Simulation summary

PET-OMAD-S (machine-learned potential) gives hexagonal Ba-Pt-Cu compound BaPt$_3$Cu$_2$ (P6/mmm) (uniaxially strained by +2.4% along [0001]) a total energy per atom referenced to zero strain of 5.358 meV atom⁻¹ and a uniaxial tensile stress (negative in compression) of 4.033 GPa.
r²SCAN predicts that MgAgCl3 (P-31m) (remark: doubtful) has a hole effective mass (harmonic mean over directions) of 1.843 m_e.
GW (G₀W₀@PBE) predicts that hexagonal BN has a calculated band gap of 5.09 eV. Measurements on it find a band gap of 5.8 eV (hexagonal, direct).
mBEEF gives tetragonal UAsSe (P4/nmm) a volume of 22.5 Å^3/atom. As measured, it has a volume of 22.11 Å³/atom (diffraction).
PET-MAD-S 1.6 (machine-learned potential) predicts that RbGaTe2 (Ama2) (remark: without LO-TO splitting) has a highest optical phonon frequency at Γ of 240 cm-1.
r²SCAN predicts that trigonal Pb$_3$Se$_2$Te (P31m) has a volumetric mass density of 6.457 g/cm3, an average nearest-neighbor distance of 2.990 angstrom, a unit-cell parameter a of 9.148 angstrom, a unit-cell edge length c of 6.439 angstrom and a mean Pb-site bond distance (CN = 4) of 3.045 angstrom.
GGA-PBEsol gives LaFeO3 (R-3c) (spins 90° spiral) (remark: doubtful) a maximum spin magnetic moment on a single atom of 2.628 Bohr magnetons. As measured, LaFeO3 (Pnma) has an ordered moment of 4.6 μB (for Fe).
vdW-DF3-opt1 gives tetragonal W-Ir-Ga compound WIr$_2$Ga (P4/mmm) a calculated band gap of 0.00 eV.
r²SCAN predicts that trigonal Au$_3$CoKC$_6$N$_6$ (P312) (remark: doubtful: the run may have ended in a false, metastable or unconverged electronic or spin state) has a N(E) within ~0.4 eV of E$_F$ of 0.165 states/eV per atom, a spin polarisation of the electronic states near the Fermi level of 99.99 % and a maximum spin magnetic moment on a single atom of 0.961 Bohr magnetons.
LDA predicts that FeCo3Pd3 (Imm2) (at 12 GPa) has a calculated band gap of 0.00 eV.
HISS gives tetragonal plutonium platinum germanide (Pu$_2$Pt$_2$Ge) (P4/mbm) (remark: not the ground state) a magnetic moment per atom of 2.04 μB/atom.
HSE predicts that trigonal Ti$_2$Si$_2$MoC$_5$ (P3m1) (P3m1-type order, 12% pairs of dissimilar atoms) (remark: doubtful: it includes the strain energy of another functional's geometry) has a formation enthalpy of 0.01 eV atom⁻¹.